Calculated properties

PW91 gives PdNi3 in Cmmm an electronic density of states near the Fermi level (within about 0.2 eV) of 1.612 states/eV per atom, a ⟨v_F⟩ of 2.457 10⁵ m/s, a spin polarisation of the electronic states near the Fermi level of -80.22 % and a maximum site-projected spin moment of 0.725 Bohr magnetons.
HSE06@PBE predicts that 1T-hafnium disulfide (uniaxial strain ∥ [11̄00]: +2%, transverse dimensions constant) has a calculated direct gap E_g,dir of 2.787 eV.
PBE+U+D3(BJ) gives the cadmium zinc oxide CdZnO₂ in P4/mmm, no. 123 (remark: doubtful) an electronic density of states near the Fermi level (within about 0.2 eV) of 0.044 states/eV per atom.
GFN1-xTB (tight binding) gives AsIn₆P₅ in P3m1, no. 156 an elastic stiffness constant C44 of 19.49 GPa.
SevenNet-0 (machine-learned potential) predicts that the copper scandium tin oxide CuScSn₂O₆ in Amm2, no. 38 (remark: without LO-TO splitting) has a highest Γ-point phonon frequency of 731 cm-1.
PW91 gives rock-salt NaBr in Fm-3m (+3% biaxial strain in the (001) plane) (remark: without LO-TO splitting) a highest Γ-point phonon frequency of 145 cm-1. In experiments on NaBr (Fm-3m), the highest zone-centre phonon is 135 cm⁻¹ (film, far-infrared transmission).
PET-OMat-S (machine-learned potential) gives BaSrTi₂O₆ (BST50) in P4/mmm, no. 123 (uniaxial strain ∥ [001]: +1.5%) a strain energy per atom of 2.007 meV atom⁻¹ and a stress along the uniaxial loading direction (positive for tension) of 3.328 GPa.
PET-MAD-S 1.6 (machine-learned potential) predicts that CoNi3Si4 in R3 (-1% uniaxial strain along [0001]) has a cell volume per atom of 10.9 Å^3/atom.
HSE06@PBE predicts that a 2D form of PS₃Si has an ionization potential of 5.85 eV.
DFT-PBE gives ScIn2GaN4 in P3m1 (at 7.5 GPa) (remark: doubtful) a low-frequency dielectric constant of 12.5.
PET-OMat-S (machine-learned potential) gives Co2ZrWO8 in Amm2 (remark: not the ground state) a Voigt–Reuss–Hill shear modulus of 25.03 GPa, a VRH Young's modulus of 64.16 GPa, a Poisson's ratio (Voigt–Reuss–Hill average) of 0.282, a longitudinal acoustic velocity (polycrystalline average) of 3.954 km/s, a transverse acoustic velocity v_T in polycrystalline form of 2.180 km/s and a θ_D^el of 302.4 K.
DFT-PBEsol predicts that double perovskite Ba2ScNbO6 in Fm-3m (+0.8% biaxial strain in the (001) plane) has a strain energy per atom of 1.637 meV atom⁻¹ and a mean biaxial stress (tension positive) of 2.586 GPa.
PBE+D3(BJ) predicts that the mercury zinc oxide HgZnO₂ in P3m1, no. 156 (remark: doubtful: it includes the strain energy of another functional's geometry) has a formation energy per atom of -0.75 eV per atom.
PET-MAD-S 1.6 (machine-learned potential) gives CdSnHg2Se4 in Pmmm a Voigt–Reuss–Hill shear modulus of 22.42 GPa, a VRH Young's modulus of 59.90 GPa, a Poisson's ratio (Voigt–Reuss–Hill average) of 0.336, a longitudinal acoustic velocity (polycrystalline average) of 3.348 km/s, a transverse acoustic velocity v_T in polycrystalline form of 1.665 km/s and a θ_D^el of 192.0 K.
DFT-PBE predicts that WCoSi in Amm2 has a cell length a of 7.562 Å, a cell length b of 4.844 Å, a lattice constant c of 8.098 Å, a density of 12.13 g/cc, a ⟨d_NN⟩ of 2.422 Å and a shortest Co–neighbor distance in the first coordination shell of 2.257 Å.
DFT-PBE predicts that the barium tin titanium oxide Ba₂SnTiO₆ in Pmm2, no. 25 (external pressure of 3 GPa) has a calculated direct gap E_g,dir of 2.472 eV.
r2SCAN+rVV10 predicts that FeO in I-4m2 has a magnetic moment per atom of 0.00 μB/atom.
PBE+D3(BJ) gives 1T-titanium diselenide ((0001) in-plane biaxial strain of +3%) a cell volume per atom of 21.4 Å^3/atom. In experiments on unstrained TiSe2 (P-3m1), the volume is 21.60 Å³/atom (diffraction).
r2SCAN+D4 predicts that Se (selenium) in Pmma, no. 51 ((100) in-plane biaxial strain of -1.2%) has an electronic density of states near the Fermi level (within about 0.2 eV) of 0.452 states/eV per atom.
BLYP gives AgAlTe2 in P3m1 a formation energy per atom of -0.37 eV per atom.
SevenNet-l3i5 (machine-learned potential) predicts that the magnesium cadmium fluoride MgCdF₄ in Cmmm, no. 65 (same cell size and shape as MgZnF₄) has a lowest zone-center optical phonon frequency (negative if imaginary) of -122.0 cm-1.
DFT-r2SCAN predicts that CPtSiSn in P3m1, no. 156 has an electronic density of states near the Fermi level (within about 0.4 eV) of 0.319 states/eV per atom.
DFT-PBEsol predicts that CCrMo₃N₃ in Pm, no. 6 (external pressure of 3 GPa) has a distance from Mo to its farthest first-shell neighbor of 2.177 Å and a volume change of -0.785 %.
MACE-MPA-0 (machine-learned potential) predicts that Fe2Co3Pt in Cmmm (-1% uniaxial strain along [001]) has a cell volume per atom of 12.4 Å^3/atom.
optB86b-vdW gives ZrMoN2 in P-3m1 (+1% biaxial strain in the (11-20) plane) (remark: doubtful) a ⟨v_F⟩ of 3.431 10⁵ m/s.
r2SCAN+rVV10 predicts that the ruthenium cobalt nickel silicide RuCoNiSi₆ in P3m1, no. 156 has an electronic density of states near the Fermi level (within about 0.2 eV) of 0.334 states/eV per atom.
PBE+U predicts that the Gd-Mn-Pb-Bi compound Gd₃MnPb₃Bi₂ in P6₃/mcm, no. 193 has a cell length a of 9.511 Å and a lattice constant c of 6.387 Å.
rev-vdW-DF2 predicts that the tungsten tantalum selenide WTaSe₄ in P6̄m2, no. 187 has a cell volume per atom of 21.3 Å^3/atom.
Stillinger-Weber (force field) predicts that CdHg₅S₃Te₃ in P3m1, no. 156 has a lowest zone-center optical phonon frequency (negative if imaginary) of 21.37 cm-1.
GW (G0W0 from LDA) gives rhombohedral barium titanate (uniaxial strain ∥ [0001]: -1.6%) a calculated bandgap energy of 3.81 eV. When BaTiO3 (P4mm) is measured, the band gap is 3.1 eV (undoped, approximate).
PBE+D3(BJ) predicts that the indium gallium selenide In₃GaSe₄ in P3m1, no. 156 ((101̄0) in-plane biaxial strain of +2%) has a lattice constant c of 16.81 Å, a density of 5.240 g/cc, a ⟨d_NN⟩ of 2.616 Å, a shortest Ga–neighbor distance in the first coordination shell of 2.531 Å, a distance from Ga to its farthest first-shell neighbor of 2.637 Å and a strain perpendicular to the (101̄0) plane of -0.913 %.
DFT (LDA) predicts that the Pd-Ag-Cu-Sn compound Pd₃AgCu₂Sn₂ in Pm, no. 6 has an electronic density of states near the Fermi level (within about 0.2 eV) of 0.388 states/eV per atom.